Computed values

| Crystal | Space group | Case | Theory | Remark | Result | lab value |
|---|---|---|---|---|---|---|
| CsCaBiBr6 | P-31c | - | DFT (PBEsol) | - | m_h* (harmonic average over directions) 7.934 m_0; ΔE vs. P312 order -0.062 meV/atom | - |
| BaCrS2 | P4/nmm | spins parallel | WC | - | density of states within about 0.4 eV of the Fermi energy 0.216 states/eV per atom; degree of spin polarisation around E_F 69.22 %; largest local magnetic moment (spin contribution) 3.661 Bohr magnetons | - |
| Mn5Co | Cmmm | - | MEAM (force field) | - | lowest Γ-point phonon frequency excluding acoustic modes (imaginary reported as negative) 127.9 cm^-1 | - |
| ordered HgGeP0.5As1.5 | C2 | +1% biaxial strain in the (001) plane | DFT (r2SCAN) | - | maximum first-shell bond length around arsenic 2.684 Å; out-of-plane strain normal to (001) -0.683 % | - |
| Sr4AuZn3 | Pmm2 | -2% biaxial strain in the (001) plane | HISS+SOC | - | calculated E_g 0.00 eV | - |
| CdSbO2F | P21/m | -2% uniaxial strain along [010] | HSEsol | - | calculated direct band gap 3.048 eV | - |
| Ni2CoAuSe8 | C2/m | - | DFT (r2SCAN) | - | average nearest-neighbor distance at the 4-coordinate Co site 2.372 Å | - |
| RbGaHf2O6 | P4/mmm | at 10 GPa | DFT (PBEsol) | - | volume per atom 13.5 Å^3/atom | - |
| SrTa2O6 | P-31m | +2.4% biaxial strain in the (10-10) plane | GLLB-SC | doubtful | electron effective mass m* 2.03 m_0 | - |
| RePd2Co | I4/mmm | on the lattice of MnPd2Co | DFT (LDA) | - | net spin moment 0.00 μB per atom | - |
| Ru2Sn3Pb | Fmm2 | - | rMS-RPBEl | - | volume per atom 20.0 Å^3/atom | - |
| ordered WS0.5SeTe0.5 | P3m1 | +1.6% biaxial strain in the (0001) plane | GW (G₀W₀@r2SCAN) | - | calculated direct band gap 1.148 eV | - |
| Cd3Mg4SSe6 | Cm | - | PET-MAD-S 1.6 (machine-learned potential) | - | formation enthalpy -1.18 eV/atom | - |
| LiZrNiIn | P4/nmm | - | DFT (PBEsol) | - | volume per atom 16.5 Å^3/atom | - |
| α-As | - | -1% uniaxial strain along [1-100] | r2SCAN+D3(BJ) | without LO-TO splitting | highest-frequency Γ mode without LO–TO splitting 264 cm^-1 | As (R-3m): highest zone-centre phonon = 256 cm⁻¹ (at room temperature, by Raman spectroscopy, on a single crystal) |
| AlB2-type YSi2 | - | +1% uniaxial strain along [0001] | DFT (r2SCAN) | - | mean ε_trans -0.185 % | - |
| Ti4N3SO | Cm | +1.6% biaxial strain in the (001) plane | DFT (r2SCAN) | - | volume per atom 12.1 Å^3/atom | - |
| HfC12 | Fm-3m | on the lattice of HfB12 | hybrid DFT (HSE06) | - | calculated E_g 0.00 eV | - |
| CoNi2Cu5 | C2/m | - | PBEsol+DMFT | - | highest long-lived on-site d-electron moment in the paramagnetic (PM) phase 1.420 Bohr magnetons; largest unscreened (instantaneous) d-shell local moment 1.757 Bohr magnetons; quasiparticle mass enhancement 1/Z 3.658 | - |
| NaLiBeGeSe4 | I-4 | - | revTPSS | - | electron effective mass m* 0.68 m_0 | - |
| Ba2MnNbO6 | Fm-3m | spins ferromagnetic | r2SCAN+rVV10 | - | density of states within about 0.4 eV of the Fermi energy 0.166 states/eV per atom; degree of spin polarisation around E_F 99.99 %; largest local magnetic moment (spin contribution) 3.773 Bohr magnetons | - |
| PdPtSe4 | Pca21 | - | DFT (PBEsol) | - | density of states within about 0.4 eV of the Fermi energy 0.583 states/eV per atom | - |
| Ge2H4O2SSe | Pc | - | HSE06+BSE | - | electron–hole binding energy of the lowest direct excitonic state 0.640 eV; RI at 589 nm (incl. excitons) 2.269 | - |
| KAlSe2 | I-42d | - | DFT (r2SCAN) | - | volume per atom 28.7 Å^3/atom | - |
| HfCuPb | P63/mmc | - | DFT (r2SCAN) | - | volume per atom 19.1 Å^3/atom | - |
| wolframite NiWO4 | - | +3% uniaxial strain along [010] | DFT (r2SCAN) | doubtful | m_h* (harmonic average over directions) 2.210 m_0 | - |
| Co4PtPd3 | R3m | - | MACE-MPA-0 (machine-learned potential) | - | lowest Γ-point phonon frequency excluding acoustic modes (imaginary reported as negative) 39.40 cm^-1 | - |
| MgLa2Co2 | Cmmm | -1.2% uniaxial strain along [001] | SevenNet-l3i5 (machine-learned potential) | - | strain energy 0.427 meV/atom; uniaxial stress σ (positive in tension) -0.478 GPa | - |
| SrLaRu2Pb2 | P4mm | - | hybrid DFT (HSE06) | - | compression modulus 55 GPa | - |
| ZrNbNi2Si4 | P4mm | - | DFT (PBEsol) | - | volume per atom 14.2 Å^3/atom | - |
| V2Rh2In | I4/mmm | - | r2SCAN+D3(BJ)-ATM | - | formation enthalpy -0.43 eV/atom | - |
| Y2W | I4/mmm | - | HSE03 | - | volume per atom 26.5 Å^3/atom | - |